Computed values

At the DFT-PBE level, BiSbNb2Cl16 (C2) (+3% uniaxial strain along [010], other dimensions held) shows a calculated lowest direct band-gap energy E_dir of 1.636 eV.

According to DFT-PBE, ordered InP₀.₈As₀.₂ (I4̄m2) ((001) biaxial strain, ε_∥ = +1.5%, ε_⊥ = 0) (remark: doubtful: the gap is so narrow that the bands may be crossed or inverted) has a calculated band-gap energy of 0.03 eV.

According to DFT-PBEsol, ordered In₀.₅Ga₀.₅N (Cm) has an a of 5.822 angstrom, a lattice parameter b of 10.07 angstrom, a unit-cell edge length c of 5.429 angstrom, a mass per unit volume of 6.650 g cm⁻³, an average nearest-neighbor distance ⟨d_NN⟩ of 1.996 angstrom and a β (conventional cell) of 90.00 deg.

At the DFT-PBEsol level, 15R-silicon carbide ((0001)-plane biaxial strain: +0.5%) shows a V/N of 10.4 A^3/atom. Experiment gives unstrained SiC (P3m1) a volume of 10.34 Å³/atom (diffraction).